First-principles data

| crystal | space group | case | observed | method | result |
|---|---|---|---|---|---|
| orthorhombic CoK2P2 | Cmcm, orthorhombic | double counting: fixed, kelvin: 600 | - | PBEsol+DMFT at 600 K with a fixed double counting | magnetic-ion share of the DMFT DOS at the gap edge where that share is smaller (0 if gapless or if a wide band sets the gap) 0.0 % |
| triclinic Cs3NiO6 | P-1, triclinic | - | - | r2SCAN+U | heat of formation -1.11 eV per atom |
| Tl2PdSe2 | Pbam | - | - | r²SCAN | V/N 26.2 Å3/atom |
| orthorhombic RhMnGe | Pnma, orthorhombic | - | RhMnGe (Ima2): volume 14.71 Å³/atom (diffraction) | r²SCAN | V/N 14.9 Å3/atom |
| PNH3Cl3 | Pmn21 | - | - | r2SCAN+rVV10 | mass per unit volume 2.03 g/cc; decomposition energy ΔEd (compound minus competing phases) 98 meV per atom; atomization energy per atom 3.06 eV per atom |
| Mn5Si3-type Zr5Si3 | P6_3/mcm, hexagonal | - | - | r²SCAN | magnetic moment 0.00 μ_B/atom |
| orthorhombic Fe7O8 | Immm, orthorhombic | - | - | r2SCAN+U | mass per unit volume 5.45 g/cc |
| rhombohedral ScNiO3 | R3, rhombohedral | - | - | r2SCAN+U+rVV10 | magnetic moment 0.20 μ_B/atom |
| rhombohedral Cr4Mg2SeS7 | R3m, rhombohedral | - | - | r²SCAN | magnetic moment 0.86 μ_B/atom |
| orthorhombic Hg4NaF5 | Pmn2_1, orthorhombic | - | - | r²SCAN | magnetic moment 0.00 μ_B/atom |
| tetragonal AuKH3 | I4/mmm, tetragonal | - | - | r²SCAN | magnetic moment 0.00 μ_B/atom |
| LiCuO2 | R-3m | - | - | HSE06 | calculated energy band gap 2.43 eV |